Calculated properties

| crystal | symmetry | system | method | remark | result | measured |
|---|---|---|---|---|---|---|
| Ni4AgAl5 | P4/mmm, tetragonal | - | PBEsol | - | V/N 12.6 Å³ per atom | - |
| SrReO3 | C2/m, monoclinic | - | HSE06 | - | theoretical smallest direct gap 1.797 eV | - |
| Pb2SSe | Fmmm | (010) surface, 15.0 Å film | r2SCAN | - | theoretical smallest direct gap 1.077 eV | bulk PbS0.5Se0.5 (alloy, Fm-3m): band gap = 0.33 eV (300 K) |
| FePt2Ga | I4/mmm, tetragonal | Pt_{Ga}^0 defect, cell size N_atoms = 32 | PBEsol | - | N(E) within ~0.4 eV of EF 0.789 states/eV per atom; spin polarization near EF -64.40 %; M_tot per cell 27.12 Bohr magnetons; maximum spin magnetic moment on a single atom 3.057 Bohr magnetons | - |
| NaAlPb2O6 | R3 | - | HSE06 | doubtful | harmonic mean of the directional hole effective masses 3.000 m_0 | - |
| Ba4Pd4LiAg3Zn4 | R3m, rhombohedral | - | r2SCAN | - | theoretical bandgap 0.00 eV | - |
| CsRbAg2ZrTe4 | P2 | Bi substituting for Te (site 1 of 2), 1 in 16 | mTASK | - | theoretical energy gap between occupied and unoccupied states 1.129 eV | - |
| Ca2RhPt3Sn4 | P-4m2 | neutral Rh-on-Pt antisite (4-fold site), 30-atom cell | rev-vdW-DF2 | - | N(E) within ~0.4 eV of EF 0.450 states/eV per atom | - |
| ScPdAu4(010) surface | C2/m, monoclinic | 8.6 Å thick layer | PBEsol | - | workfunction 4.98 eV | - |
| CaPd4In2(100) surface | P42/mnm, tetragonal | 7.8 Å thick layer | r2SCAN+rVV10 | doubtful | N(E) within ~0.2 eV of EF 0.461 states/eV per atom | - |
| NiIn6Bi2 | P-62m, hexagonal | - | HISS | doubtful | N(E) within ~0.2 eV of EF 0.329 states/eV per atom | - |
| Ti5TaCo6(010) surface | Cmmm, orthorhombic | 6.3 Å thick layer | r2SCAN+rVV10 | doubtful | workfunction 4.26 eV | - |
| TaNb2Si4Ge2 | P1, triclinic | - | HSE06 | - | V/N 14.9 Å³ per atom | - |
| Ti4CdAg | Pmmn, orthorhombic | - | r2SCAN | - | E_form -0.06 eV atom⁻¹ | - |
| Pt3Cu2Al10 | C2/m | neutral Al-on-Pt antisite (site 1 of 2), 45-atom cell | HSE06 | - | N(E) within ~0.4 eV of EF 0.290 states/eV per atom | - |
| Cu5In | P-62m | Cd substituting for In, 1 in 6 | HSE06 | - | N(E) within ~0.4 eV of EF 0.214 states/eV per atom | - |
| Hg4Zn3Te7 | Cm, monoclinic | In_{Hg} defect (site 4 of 4), substituted fraction x = 1/12 | LDA | doubtful: it includes the strain energy of another functional's geometry | substitution energy E_sub 0.23 eV | - |
| Cs2BaSn2S4 | C2/m, monoclinic | v_{Cs}^0 defect, 27-atom supercell, referenced to the pure elements | r2SCAN+SOC | doubtful: it includes the strain energy of another functional's geometry | formation enthalpy 2.37 eV | - |
| D019 MoIr3 | - | Fe_{Ir} defect, substituted fraction x = 1/18 | optB88-vdW | doubtful: it includes the strain energy of another functional's geometry | substitution energy E_sub 0.25 eV | - |
| Sr2PtH6(110) surface | Cmce, orthorhombic | 7.7 Å thick layer | PBEsol | - | EA 1.96 eV | - |
| AgIn5Te8 | P-42m, tetragonal | As_{Te} defect (next to 3 In), substituted fraction x = 1/16 | r2SCAN | - | substitution energy E_sub 0.82 eV | - |
| Sb3Te2Se2(010) surface | C2/m, monoclinic | 10.7 Å thick layer | HSE06 | - | theoretical bandgap 0.00 eV | - |
| Pd6InSb | I4/mmm, tetragonal | - | r2SCAN+SOC | doubtful: it includes the strain energy of another functional's geometry | E_form -0.32 eV atom⁻¹ | - |
| Ir4Mg3Si | Fmmm, orthorhombic | - | LDA | - | N(E) within ~0.4 eV of EF 0.417 states/eV per atom | - |